Computed values

MS2 predicts that L12 VIr3 (at p = 9 GPa) has a volume of 13.3 Å³ per atom. Experiment gives VIr3 (Pm-3m) at ambient pressure a volume of 13.83 Å³/atom (diffraction). SCAN+rVV10 gives Sc2N in R-3m, rhombohedral a volume of 15.9 Å³ per atom. r2SCAN gives AlB2P2As in I-4m2, tetragonal a volume of 15.1 Å³ per atom. LDA gives In2S3 in C2/m (+2% biaxial strain in the (001) plane) a volume of 22.8 Å³ per atom. In the lab, unstrained In2S3 (R-3c) shows a volume of 21.83 Å³/atom (diffraction). PET-OMat-S+D3(BJ) (machine-learned potential) predicts that I4BrCl in C2, monoclinic (remark: doubtful: it relaxed to a cell whose proportions differ from the given one's by over 8%) has a volume of 38.3 Å³ per atom. LDA predicts that thallium monochloride in Cmcm, orthorhombic has a volume of 27.5 Å³ per atom. Experimentally, TlCl (Pm-3m) has a volume of 29.68 Å³/atom (diffraction). PBEsol gives CaLaYZn in I4/mmm, tetragonal a volume of 30.1 Å³ per atom. SOGGA gives InGa4AlSb6 in P3m1, trigonal (under uniaxial strain of -1.5% in the [11-20] direction) a volume of 29.2 Å³ per atom.